Simulation summary

Within WC, Cd4PbS3Te2 (No. 139) is found to have an electronic density of states near the Fermi level (within about 0.2 eV) of 0.196 states/eV per atom.
Within HSE06+BSE, Be2F3I (No. 8) ([010] axis strained by +1.5%, remaining dimensions unchanged) is found to have an electron–hole binding energy of the lowest direct excitonic state of 1.536 eV, a spectral position of the lowest-energy bright exciton of 4.696 eV and a BSE refractive index at 589 nm of 1.650.
ThTlLiSe3 (Cmcm) was studied in MACE-MPA-0 (machine-learned potential), where its lowest q = 0 optical phonon frequency ν_opt (minus sign if imaginary) equals 10.98 cm^-1.
Within r²SCAN+D3(BJ), C8H6S2 (P21/c) (remark: without LO-TO splitting) is found to have a highest optical phonon frequency at Γ of 3246 cm^-1.
Cs2F6Pd (No. 225) (in the Fr2PdF6 lattice) was studied in r²SCAN (remark: doubtful), where its directional harmonic mean hole mass ⟨1/m_h*⟩⁻¹ equals 7.376 m0.
BGaN2 (No. 39) (under 4 GPa) was studied in GLLB-SC, where its calculated minimum direct energy gap equals 5.143 eV.
CoMnSnZr (No. 216) was studied in HSE, where its calculated band gap E_g equals 1.01 eV.
Within MS-PBEl, Au4CuGa (No. 65) is found to have an electronic density of states near the Fermi level (within about 0.2 eV) of 0.322 states/eV per atom.
When C3H5N9 (P-1) at ambient pressure is measured, the volume is 9.92 Å³/atom (150 K, diffraction). C3H5N9 (No. 2) (under 1.5 GPa) was studied in PET-MAD-S 1.6+D3(BJ) (machine-learned potential), where its V/N equals 8.9 Å³/atom.
Experimentally, SeZn (F-43m) has a band gap of 2.7 eV (bulk). SeZn (No. 194) was studied in HSE06+D3(BJ) (remark: doubtful), where its calculated minimum direct energy gap equals 1.875 eV.
GeH3Cl (Cmc21) (+2% biaxial strain in the (001) plane) was studied in HSE06+D3, where its maximum distance from H to its first-shell neighbors equals 1.516 Å and its strain perpendicular to the (001) plane equals -1.234 %.
Within GGA-PBEsol, BaCaGeS4 (No. 11) ([100] axis strained by -3%, remaining dimensions unchanged) is found to have a calculated band gap E_g of 2.27 eV.